Simulation summary

## MgSi16O32 (P2/m, No. 10)
HSE06 hybrid DFT results
calculated direct band gap: 3.30 eV

## InAlTe2 (I4/mcm, No. 140)
HSE06 hybrid DFT results
calculated direct band gap: 0.35 eV
mass density: 5.33 g/cm³
formation energy with respect to competing phases: 4 meV per atom

## YAlN2 (Pna21, No. 33)
HSE06 hybrid DFT results
calculated direct band gap: 3.59 eV
calculated band gap in the presence of spin-orbit coupling: 3.50 eV

## Sr2OTe (P4/nmm)
HSEsol results
calculated direct band gap: 2.70 eV
calculated band gap in the presence of spin-orbit coupling: 2.47 eV
mass density: 5.04 g/cm³
formation energy with respect to competing phases: -2 meV per atom

## CsPd2O3 (R-3m, No. 166)
HSE06 hybrid DFT results
calculated direct band gap: 2.20 eV
calculated band gap in the presence of spin-orbit coupling: 1.81 eV

## Ca2SBr2 (P-3m1, No. 164)
HSE06+D3 results
calculated direct band gap: 5.25 eV
calculated band gap in the presence of spin-orbit coupling: 4.34 eV
mass density: 3.33 g/cm³
formation energy with respect to competing phases: 14 meV per atom

## Ag2CdGeTe4 (I-4, No. 82)
HSEsol results
calculated direct band gap: 0.83 eV
calculated band gap in the presence of spin-orbit coupling: 0.57 eV
mass density: 6.08 g/cm³
formation energy with respect to competing phases: -10 meV per atom

## wurtzite-derived Zn3MoN4
HSE06 hybrid DFT results
calculated direct band gap: 3.56 eV
calculated band gap in the presence of spin-orbit coupling: 3.28 eV

## YAlO3 (Pnma, No. 62)
PBE0 results
calculated direct band gap: 8.22 eV
mass density: 5.37 g/cm³
formation energy with respect to competing phases: 6 meV per atom
experimental value: density 5.35 g/cm³ (orthorhombic, single crystal, undoped)

## LiLuSe2 (R-3m, No. 166)
HSE06 hybrid DFT results
calculated direct band gap: 3.88 eV

## Ta2O5 (Pmmn, No. 59)
HSE06 hybrid DFT results
calculated direct band gap: 4.52 eV
experimental value: Ta2O5 (Amm2): band gap 4.0 eV (powder, diffuse reflectance)

## CuAl5Se8 (F-43m, No. 216)
HSEsol results
calculated direct band gap: 1.75 eV
mass density: 4.82 g/cm³
formation energy with respect to competing phases: 11 meV per atom

## Cu2HgSiTe2S2 (C2, No. 5)
HSE06 hybrid DFT results
calculated direct band gap: 1.08 eV
calculated band gap in the presence of spin-orbit coupling: 1.01 eV
mass density: 5.94 g/cm³
formation energy with respect to competing phases: 74 meV per atom

## rhombohedral NdOF
HSE06 hybrid DFT results
remark: 4f levels left out
calculated direct band gap: 6.03 eV

## Na2H4Te2O7 (P-1, No. 2)
HSE06 hybrid DFT results
calculated direct band gap: 5.10 eV

## Be2SeS (P-4m2, No. 115)
HSE06 hybrid DFT results
calculated direct band gap: 3.61 eV
calculated band gap in the presence of spin-orbit coupling: 3.26 eV
mass density: 3.43 g/cm³
formation energy with respect to competing phases: 16 meV per atom

## Li2ZnSnS4 (Pc)
HSE06 hybrid DFT results
calculated direct band gap: 3.37 eV
experimental value: band gap 2.87 eV (powder, diffuse reflectance)

## ZrSnSe4 (P-3m1, No. 164)
HSE06 hybrid DFT results
calculated direct band gap: 1.56 eV

## Mg2Si2SbP3 (C2)
r2SCAN meta-GGA results
calculated direct band gap: 1.29 eV

## YCuW2O8 (P2/c, No. 13)
r2SCAN0 results
calculated direct band gap: 3.45 eV
calculated band gap in the presence of spin-orbit coupling: 3.25 eV
mass density: 7.38 g/cm³
formation energy with respect to competing phases: 20 meV per atom

## Cd2Mn3O8 (C2/m, No. 12)
HSE06 hybrid DFT results
calculated direct band gap: 3.28 eV

## zinc-blende BeSe (F-43m, No. 216)
HSE06 hybrid DFT results
calculated direct band gap: 5.38 eV
experimental value: smallest direct gap 5.5 eV (zincblende, direct gap at zone centre)

## Ba2GdCu3O6 (P4/mmm, No. 123)
r2SCAN+U results
calculated direct band gap: 1.42 eV
calculated band gap in the presence of spin-orbit coupling: 0.79 eV

## La2SeS2 (P-3m1, No. 164)
HSEsol results
calculated direct band gap: 3.02 eV
mass density: 5.14 g/cm³
formation energy with respect to competing phases: 31 meV per atom